Simulation summary

[r2SCAN+U] ZnMnO3 (R-3): average volume per atom = 9.8 Å^3/atom
[r²SCAN] FeAs4 (C2221, no. 20): average volume per atom = 17.5 Å^3/atom
[HSE06+D3] Ag2ZnGeTe4 (I-4, no. 82): average volume per atom = 29.1 Å^3/atom
[r2SCAN+rVV10] PrCu2Si2 (I4/mmm, no. 139): average volume per atom = 16.4 Å^3/atom
[PBE0] BaSrHfZrO6 (F-43m): average volume per atom = 14.4 Å^3/atom
[r2SCAN+U] CaFe3Ti4O12 (Im-3, no. 204): average volume per atom = 10.5 Å^3/atom
[r2SCAN+rVV10] ruthenium tetracarbonyl (RuC4O4) (Ibam, no. 72): average volume per atom = 15.0 Å^3/atom [experiment: RuC4O4 (P21/c): volume 16.04 Å³/atom (diffraction)]
[r²SCAN] Cu3Ag2 (I4/mmm, no. 139): average volume per atom = 13.8 Å^3/atom
[r²SCAN] Zr2TaC2 (R-3m, no. 166): average volume per atom = 14.6 Å^3/atom
[r2SCAN+U] TiVO4 (Cmmm, no. 65): average volume per atom = 10.1 Å^3/atom
[r²SCAN] CsCuHfTe3 (Cmcm, no. 63): average volume per atom = 32.6 Å^3/atom
[r2SCAN+U] Na4ZnO3 (Cc, no. 9): average volume per atom = 14.7 Å^3/atom